Calculated properties

crystal & space group & case & theory & remark & result & experiment \\
\hline
La3SO3 & R-3 & neutral S vacancy, 28-atom cell, from the pure elements & r2SCAN meta-GGA & - & formation energy 5.35 eV & - \\
tetragonal AsPd5Pt & P4/mmm, tetragonal & - & rev-vdW-DF2 & - & density of states within about 0.4 eV of the Fermi level 0.864 states/eV per atom & - \\
cubic GaInSeTi6 & F-43m, cubic & - & MACE-MPA-0+D3(BJ) (machine-learned potential) & - & shear modulus (Hill average) 35.08 GPa; Young's modulus (Hill average) 96.08 GPa; highest zone-centre vibration of the computed cell 374.1 cm⁻¹; energy of mixing from Ti6Ga2Se and Ti6In2Se in the Fm-3m structure 4.003 meV/atom; Poisson's ratio (Hill average) 0.369; longitudinal speed of sound in a polycrystal 5.415 km/s & - \\
CuTeSeCl & P21/c & - & rVV10 & doubtful & hole mass (harmonic mean over directions) 2.304 m_e & - \\
hexagonal Ca3Ga3PtSn2 & P-62m, hexagonal & - & r2SCAN meta-GGA & - & volume 22.5 Å³ per atom & - \\
trigonal lithium niobate & - & gallium dopant on a lithium site (GaLi), substitution level 1/8 & HSE06 hybrid DFT & doubtful: the moment doesn't fit the electron count, so bands are partly filled on this k-mesh & calculated widest gap near the Fermi level 4.319 eV; calculated gap between filled and empty levels 0.000 eV; net spin moment of the cell 0.750 μB; largest spin moment on one atom 0.193 μB & undoped LiNbO3 (trigonal, R3c): band gap 4.2 eV (single crystal) \\
tetragonal CaN2O4Ta2Zn & I-42m, tetragonal & - & r²SCAN50 & doubtful: it includes the strain energy of another functional's geometry & energy of mixing from CaTaNO2 and ZnTaNO2 in the I4/mcm structure -0.830 meV/atom & - \\
trigonal AlCuMg3PtY3 & P3, trigonal & neutral yttrium vacancy (VY), 27-atom simulation cell & r2SCAN meta-GGA & - & density of states within about 0.4 eV of the Fermi level 0.677 states/eV per atom & - \\
tetragonal Co2CsSe2 & I4/mmm, tetragonal & - & PBEsol+SOC & doubtful: the result may owe much to the strain of another method's geometry & largest spin moment on one atom 1.831 μB; largest orbital moment on one atom, in size 0.088 μB & ordered moment 0.52 μB (single crystal, for Co, SQUID-VSM magnetisation) \\
monoclinic AlBiTe3 & P21/m, monoclinic & (110) face, 11.1-Å-thick slab & DFT (PBEsol) & - & electron affinity 4.28 eV & - \\
tetragonal AgZnZr4 & P4/mmm, tetragonal & (110) face, 9.2-Å-thick slab & r²SCAN+SOC & - & density of states within about 0.2 eV of the Fermi level 1.095 states/eV per atom & - \\
Ba4O3 & P-43m & Ca substituting for Ba, 1 in 16 & DFT (PBEsol) & - & substitution energy -0.20 eV & - \\
LiYS2 & I41/amd & (100) surface, 10.8 Å film & WC & - & ionization potential 5.23 eV & - \\
NbW3S2Se6 & Imm2 & Ga substituting for W (next to 6 Se), 1 in 6 & optB88-vdW & doubtful: it includes the strain energy of another functional's geometry & substitution energy 3.34 eV & - \\
trigonal ordered Mg0.625Zn0.375O & P3m1, trigonal & neutral magnesium vacancy (VMg) (site 2 of 5), 48-atom cell, μ_i = μ_i(pure element) & OFR2 & doubtful: it includes the strain energy of another functional's geometry & formation energy 8.03 eV & - \\
monoclinic BiSbSnTe4 & P2/m, monoclinic & atomically thin sheet, 1L & HISS & - & calculated smallest direct gap 1.133 eV; hole mass (harmonic mean over directions) 0.185 m_e & - \\